First-principles data

LDA predicts that a two-dimensional (2D) nanosheet of MoTe2 (molybdenum ditelluride) (-2.4% in-plane biaxial strain) has an electron affinity of 3.9 eV. rigid-ion Morse (force field) predicts that Cu2ZnSiO4 (P-3m1, #164) has a cell volume per atom of 11 Å^3/atom. PBEsol gives a two-dimensional (2D) nanosheet of HfSSe (+1% in-plane biaxial strain) a ⟨d_NN⟩ of 2.576 Å, a geometric thickness (center to center of the outermost atoms) of 2.977 Å, a minimum first-shell distance around S of 2.531 Å and a maximum first-shell bond length around sulfur of 2.531 Å. PET-OMAD-S+D3(BJ) (machine-learned potential) predicts that Ir2ZnB2 (I4/mmm, #139) (ε_biax = -3.6% in the (001) plane, all other strains zero) has an energy difference ΔE with respect to the unstrained lattice of 53.38 meV per atom and a direction-averaged in-plane stress σ_ip (positive for tension) of -24.21 GPa. PBE predicts that Ru3Fe2Ge2Si (Pbam, #55) has a magnetic moment per atom of 0.0 μ_B/atom. PBEsol gives LaLuO3 (lanthanum lutetium oxide) (P3m1, #156) a cell volume per atom of 14 Å^3/atom. HSE06@PBE gives TaNbO5 (Pmc21, #26) (-1.5% uniaxial strain parallel to [010]) a calculated E_g of 4.6 eV. PBE predicts that CrTiC2 (R-3m, #166) (remark: doubtful) has an electronic DOS in a window of about ±0.2 eV centered on the Fermi energy of 0.504 states/eV per atom and an average electron speed at the Fermi level of 2.764 10⁵ m/s. PBEsol gives ordered Cu2Cd0.5Zn0.5SnS4 (P-42m, #111) (+1% equibiaxial strain in (001)) an energy difference ΔE with respect to the unstrained lattice of 0.892 meV per atom and a direction-averaged in-plane stress σ_ip (positive for tension) of 0.744 GPa. PET-MAD-S 1.6 (machine-learned potential) gives ordered AlP0.4As0.6 (Imm2, #44) a VRH shear modulus G of 42.87 GPa, an aggregate Young's modulus Y (VRH) of 107.3 GPa, a Poisson's ratio from the Hill-averaged bulk and shear moduli of 0.252, a theoretical Vickers hardness (H_v, empirical model) of 6.474 GPa, a longitudinal sound speed in the polycrystalline material of 6.363 km/s and a polycrystalline transverse sound velocity of 3.665 km/s. EAM (force field) predicts that FeNi5 (P-3m1) has an elastic tensor component C44 of 63.38 GPa. PBE predicts that RhGe (P63mc) has a calculated E_g of 0.0 eV. Experimentally, RhGe (P213) has a band gap of 0 eV (a metal, no gap). HSE06@PBE predicts that K2SeBr6 (potassium hexabromoselenate) (Fm-3m, #225) (-1% uniaxial strain parallel to [111]) has a calculated E_g of 2.4 eV. r²SCAN gives K4ZnP2 (R-3m) (remark: without LO-TO splitting) a highest-frequency Γ mode without LO–TO splitting of 419 cm^-1. In experiments on K4ZnP2 (R-3m), the highest zone-centre phonon is 415 cm⁻¹ (powder, far-infrared absorption). PBE+D3(BJ) predicts that montroydite (HgO) (Pnma) has a heat of formation of -0.3 eV atom⁻¹. As measured, it has a formation enthalpy of -21.7 kcal/mol (montroydite, red form). PBE gives Pb2HfNbO6 (P4mm, #99) a crystal density of 9.135 g cm⁻³, a ⟨d_NN⟩ of 2.148 Å, an a of 5.864 Å, a lattice parameter c of 4.133 Å and an avg. 1NN shell distance (Nb site) of 1.974 Å. r2SCAN+rVV10 predicts that CoPSe3 (R-3, #148) (at p = 2 GPa) has an electronic DOS in a window of about ±0.2 eV centered on the Fermi energy of 0.367 states/eV per atom. LDA predicts that In2S3 (indium(III) sulfide) (R-3m, #166) has a VRH shear modulus G of 26.60 GPa, an aggregate Young's modulus Y (VRH) of 67.13 GPa, an elastic tensor component C11 of 125.4 GPa, an elastic tensor component C12 of 46.14 GPa, an elastic tensor component C13 of 24.83 GPa and an elastic tensor component C33 of 44.73 GPa. PBEsol gives T1-phase sodium niobate a cell volume per atom of 12 Å^3/atom. When NaNbO3 (Pbcm) is measured, the volume is 11.89 Å³/atom (diffraction). HSE06@PBE gives AlGa2N3 (Cc, #9) a calculated E_g of 3.8 eV. In the lab, AlGa2N3 (alloy, P63mc) shows a band gap of 4.09 eV (film, photoluminescence peak). HSE03 gives ordered Cd0.5Zn0.5O (P3m1, #156) a calculated minimum vertical band gap of 1.221 eV. r²SCAN gives TiSnNbS6 (Cm, #8) (remark: doubtful: it includes the strain energy of another functional's geometry) a heat of formation of -1.0 eV atom⁻¹. rigid-ion Morse (force field) gives Sr2ZrSnO6 (P4/mmm, #123) a cell volume per atom of 14 Å^3/atom. rev-vdW-DF2 predicts that PtWSe4 (P2/m, #10) has an a of 5.554 Å, a cell length b of 3.547 Å, a lattice parameter c of 6.572 Å, a crystal density of 8.915 g cm⁻³, a ⟨d_NN⟩ of 2.542 Å and an angle between the a and c axes of the conventional cell of 91.80 degrees. PBEsol predicts that SrTiGeO5 (P21/c, #14) (+1.2% equibiaxial strain in (001)) has an electron effective mass of 1.05 m_e. PBEsol predicts that K6Si2O7 (P21/c, #14) (under uniaxial strain of +2.4% in the [010] direction, other dimensions fixed) has an energy difference ΔE with respect to the unstrained lattice of 2.423 meV per atom and a longitudinal stress in uniaxial tension (+) or compression (−) of 1.865 GPa. PBE predicts that ZrO2 (zirconium dioxide) (P42/nmc, #137) has a calculated E_g of 4.1 eV. In the lab, ZrO2 (P42/nmc) shows a band gap of 5.8 eV (tetragonal). rSCAN gives ordered Cd0.5Hg0.5Te (P-4m2, #115) a cell volume per atom of 35 Å^3/atom. B3LYP predicts that ordered Hf0.25Zr0.25Ti0.5O2 (C222, #21) (+1.5% equibiaxial strain in (001)) has a calculated E_g of 4.1 eV. PET-OMat-S (machine-learned potential) gives GeSiCSn (P3m1, #156) (-1.6% uniaxial strain parallel to [11-20]) an energy difference ΔE with respect to the unstrained lattice of 2.178 meV per atom and a longitudinal stress in uniaxial tension (+) or compression (−) of -2.335 GPa. EAM (force field) predicts that Al2Au (I4/mcm, #140) (+2.25% equibiaxial strain in (110)) has a cell volume per atom of 19 Å^3/atom. Experimentally, unstrained Al2Au (Fm-3m) has a volume of 18.00 Å³/atom (diffraction). r²SCAN predicts that NbSiC2 (P63mc, #186) (at p = 4 GPa) has a total density of states (TDOS) at E_F of 0.386 states/eV per atom.